When Ba3ZrTi2O9 (P4mm) (at 5 GPa) is calculated with PBEsol, the unit cell dimension a is 4.021 Å, the lattice constant c is 11.98 Å, the density is 6.369 g/cm³, the avg. NN distance r_NN is 2.135 Å, the minimum distance from O to its nearest neighbors is 1.895 Å and the first-shell O bond distance (max.) is 2.086 Å.
When Sn2MoTe6 (R-3) is calculated with rev-vdW-DF2, the mean density of states in a window of roughly ±0.2 eV centred on E_F is 0.630 states/eV per atom.
We ran LDA on ordered Ta0.5Nb0.5N (C2/m) (+3% biaxial strain in the (001) plane) and found that its mean density of states in a window of roughly ±0.2 eV centred on E_F is 0.197 states/eV per atom.
When SnTiSr2O6 (Fm-3m) (+2% biaxial strain in the (001) plane) is calculated with r2SCAN, the calculated direct gap E_g,dir is 3.375 eV.
We ran PBEsol on Zr2PbBaO6 (Pmm2) (-1.6% uniaxial strain along [001]) and found that its m_e* is 0.70 m_e.
We ran rev-vdW-DF2 on ZnSn7O8 (Cm) (+2% uniaxial strain along [100]) and found that its unit cell dimension a is 5.327 Å, its b is 4.446 Å, its lattice constant c is 23.44 Å, its density is 6.159 g/cm³, its avg. NN distance r_NN is 2.139 Å and its minimum distance from Sn to its nearest neighbors is 2.144 Å.
When cubic BaFeO3 (Pm-3m) (spins ferromagnetic) is calculated with PBE, the magnetic moment per atom is 0.71 μB/atom. When BaFeO3 (cubic perovskite, Pm-3m) is measured, the saturation moment per atom is 0.7 μB (powder, in a saturating field, magnetisation).
We ran PBE on NbTaLi2O6 (R-3) and found that its calculated E_g is 2.79 eV.
We ran PBE on NiFe5 (R-3m) and found that its mean density of states in a window of roughly ±0.2 eV centred on E_F is 0.944 states/eV per atom, its spin polarization near E_F is -52.76 % and its largest on-site spin moment is 2.813 μB.
When CuAuTe (Cmcm) is calculated with PBE (remark: doubtful: it relaxed to a cell whose proportions differ from the given one's by over 8%), the V/N is 23.9 Å³/atom.
We ran r2SCAN on a two-dimensional structure of ordered Hf0.6Zr0.4S2 (+1.5% uniaxial strain along a shortest lattice vector, other dimensions held) (remark: doubtful) and found that its m_e* is 0.58 m_e.
When SiO2 (P6322) (at 6 GPa) is calculated with MACE-MPA-0 (machine-learned potential) (remark: without LO-TO splitting), the highest-frequency Γ mode without LO–TO splitting is 1283 cm-1. When SiO2 (rutile (stishovite), P42/mnm) at ambient pressure is measured, the highest zone-centre phonon is 967 cm⁻¹ (Raman scattering).
We ran PBEsol on TiW2 (I4/mmm) and found that its V/N is 15.6 Å³/atom.
When BAs (F-43m) (on the lattice of BP) is calculated with PBEsol, the average high-frequency dielectric constant is 9.374, the long-wavelength index of refraction (isotropic average) is 3.062 and the n_e − n_o is 0.000. When unstrained BAs (zincblende, F-43m) is measured, the refractive index is 3.29 (298 K).
When In5Ga2NAs6 (R3m) is calculated with PET-OMAD-S (machine-learned potential), the heat of formation is -0.10 eV/atom.
We ran LDA (VWN) on Sn3S5Se (P3m1) and found that its calculated E_g is 0.63 eV.